Q: What does DFT (r2SCAN) give for Zr$_{5}$Ge$_{3}$Te (C2/c)?
A: The density is 7.27 g/cm³, the energy above competing phases is 14 meV/atom, the cohesive energy is 5.63 eV/atom and the states at Fermi level is 0.42 per eV per atom.

Q: What does an optimally tuned hybrid (PBE-based, with a spin-orbit correction) give for CaY$_{2}$HfSe$_{6}$ (C2/m)?
A: The theoretical excess of the least direct gap over the band gap, by the optimally tuned hybrid is 0.63 eV.

Q: What does DFT (r2SCAN) give for Cs$_{8}$H$_{3}$S (R$\bar{3}$m)?
A: The largest atomic moment is 0.02 μB, the magnetisation is 0.01 T and the size of the spin polarisation at Fermi level is 4 %.

Q: What does PBEsol ΔSCF, scaled to measurement give for Li$_{4}$CaMg$_{2}$Si$_{2}$N$_{6}$ (P$\bar{1}$)?
A: The estimated energy of Ce³⁺'s lowest 4f-5d absorption is 1.95 eV.

Task: estimate the DFT (r2SCAN) result for CoRhGa$_{2}$ (P4/mmm).
Answer: volume 12.7 Å³/atom

Q: What does DFT (r2SCAN) give for Mg$_{32}$TeSe$_{25}$S$_{6}$ (P$\bar{6}$m2)?
A: The bulk modulus is 67 GPa.

Task: estimate the r2SCAN+rVV10 result for a (021)-oriented surface of Rb$_{2}$Ga$_{2}$Se$_{3}$ (C2/m).
Answer: surface energy 0.43 J/m2

Q: What does DFT (PBEsol) give for Ca$_{4}$Sb$_{5}$ (I4/mmm)?
A: The net magnetic moment is 0.00 μB/atom.